First-principles data

formula & space group & system & experimental value & theory & remark & result \\
\hline
TiSiC$_2$ & P3m1, trigonal & -1% uniaxial strain along [0001] & - & DFT (PBEsol) & - & calculated band gap 1.05 eV \\
MoCo & R$\bar{3}$m, rhombohedral & -0.75% biaxial strain in the (0001) plane & - & PET-OMat-S (machine-learned potential) & - & volume 13.1 Å³ per atom \\
sphalerite zinc telluride & - & +0.8% uniaxial strain along [001] & unstrained ZnTe (F-43m): volume = 28.22 Å³/atom (diffraction) & RPBE & - & volume 30.6 Å³ per atom \\
ZnPbSeTe & P3m1, trigonal & - & - & DFT (PBE) & without LO-TO splitting & top optical phonon 188 cm⁻¹ \\